Sr2CoSbO6 (R-3), no spin
functional: DFT (r2SCAN)
formation energy: -2.2 eV per atom

IrRhGd2 (Fm-3m)
functional: DFT (r2SCAN)
largest atomic moment: 7.09 μB
magnetisation: 1.97 T
size of the spin polarisation at Fermi level: 46 %
lead of parallel spins over the best other order: 24 meV per magnetic atom

CsInSn2Te6 (P1)
functional: DFT (PBEsol)
volume: 38 Å³ per atom

SnCaSrS4 (Ama2)
functional: r²SCAN+rVV10
formation energy: -1.6 eV per atom

Pt2EuAs2 (P4/nmm)
functional: DFT (r2SCAN)
magnetic moment: 0.0 μB per atom

Cs2AgInBr6 (P4/mmm)
functional: HSEsol
calculated band gap: 0.0 eV
experimental value: Cs2AgInBr6 (Fm-3m): optical gap = 2.36 eV (powder, diffuse reflectance)

CuBiCs2Cl6 (R-3m)
functional: hybrid DFT (HSE06)
calculated band gap: 2.5 eV

TiK2P2 (Ibam)
functional: HSEsol
calculated least direct gap: 1.03 eV
density: 2.20 g/cm³
energy above competing phases: 21 meV/atom

CdBaNa2P2 (Pmc21)
functional: r²SCAN+rVV10
magnetic moment: 0.0 μB per atom

Al3MnSc2 (R-3m)
functional: DFT (r2SCAN)
remark: the magnetic order is undecided
largest atomic moment: 3.41 μB
magnetisation: 0.00 T
size of the spin polarisation at Fermi level: 0.0 %
lead of parallel spins over the best other order: -3 meV per magnetic atom

ZrNa3F6 (C2/m)
functional: DFT (r2SCAN)
calculated least direct gap: 1.16 eV

Ti2ThN4 (Pnma)
functional: DFT (r2SCAN)
volume: 14 Å³ per atom

ThMg2I6 (P3m1)
functional: r²SCAN+rVV10
formation energy: -1.2 eV per atom

Na2CuAlP2 (Ibam)
functional: PBEsol, Reuss's bound at 300 K
Reuss bulk modulus at 300 K by PBEsol: 45.4 GPa

AuCsTe2 (Cmcm)
functional: hybrid DFT (HSE06)
calculated least direct gap: 1.71 eV
density: 4.64 g/cm³
energy above competing phases: 22 meV/atom

PtLi2F6 (P42/mnm)
functional: r²SCAN+rVV10
formation energy: -2.4 eV per atom

Pr2O5C (Ama2)
functional: DFT (PBE)
density: 5.44 g/cm³
energy above competing phases: -161 meV/atom

Cs2BaSnF6 (R3)
functional: DFT (r2SCAN)
density: 4.70 g/cm³
energy above competing phases: 94 meV/atom
cohesive energy: 4.28 eV/atom

BiDyBa2O6 (Fm-3m)
functional: DFT (PBE)
density: 7.53 g/cm³
energy above competing phases: 12 meV/atom

BaSiOSe2 (P21)
functional: DFT (PBE)
density: 3.69 g/cm³
energy above competing phases: 71 meV/atom
cohesive energy: 4.76 eV/atom

LaBiO2Te (Cmcm)
functional: HSE06+D3
formation energy: -2.1 eV per atom

Ba2N (R-3m)
functional: DFT (PBEsol)
logarithmic mean energy of the phonons that couple: 15.9 meV
London penetration depth without defects: 109 nm
coherence length without defects: 150 nm
spread of the superconducting gap over the Fermi surface: 65 %
product of λ and the phonons' mean square energy: 258 meV²

VCrO4 (Pnc2)
functional: r²SCAN+U
density: 4.73 g/cm³

BeNi3W2 (P63/mmc)
functional: DFT (PBE)
magnetic moment: 0.0 μB per atom